With HSE, we obtain for Gd2CN2O2 (space group P-3m1) (+1.5% biaxial strain in the (0001) plane, other dimensions held) a calculated band gap of 4.90 eV.

With TM, we obtain for fluorite-type AuIn2 (-1.5% biaxial strain in the (110) plane) a calculated band gap of 0.00 eV. In experiments on unstrained AuIn2 (Fm-3m), the band gap is 0 eV (a metal, no gap).

Calculations on C5H5N3O (space group P-1) (at 2 GPa) with revPBE0 yield a calculated band gap of 4.33 eV.

With HLE17, we obtain for SrPtGa2Si (space group I4mm) a calculated band gap of 0.00 eV.

Calculations on HfSbTe4 (space group C2/m) (C2/m order with 67% unlike pairs) with r2SCAN+D3(BJ) yield a calculated band gap of 0.00 eV.

Calculations on Ti2Ag (space group I4/mmm) (-0.75% uniaxial strain along [100]) with HSE yield a calculated band gap of 0.00 eV.

With HSE12, we obtain for AgCuZnSnSe4 (space group P1) a calculated band gap of 1.31 eV. When AgCuZnSnSe4 (alloy, I-4) is measured, the band gap is 1.12 eV (film).

Calculations on Pb4CdS3Se2 (space group I4/mmm) with HSEsol yield a calculated band gap of 0.76 eV.

Calculations on Y2Ni3 (space group Cmce) with r²SCAN yield a calculated band gap of 0.00 eV.

With PBE0, we obtain for Al3In3Se2S4 (space group P1) a calculated band gap of 1.42 eV.

Calculations on Sr4PBiSe (space group I4mm) with HSE yield a calculated band gap of 0.76 eV.

Calculations on ScRh4Ga3 (space group Pmmm) with SCAN yield a calculated band gap of 0.00 eV.

With mTASK, we obtain for Ti2CrRh (space group P4/mmm) a calculated band gap of 0.00 eV.

With HSE, we obtain for Ga6S2OSe6 (space group Imm2) (on the lattice of Al6S2OSe6) a calculated band gap of 2.76 eV.

Calculations on Zr6GaN (space group R-3) with r²SCAN yield a calculated band gap of 0.00 eV.

Calculations on Al4CO4 (space group Cmc21) (+6.75% shear strain between [010] and [100]) with GW (G0W0@r2SCAN) yield a calculated band gap of 5.96 eV.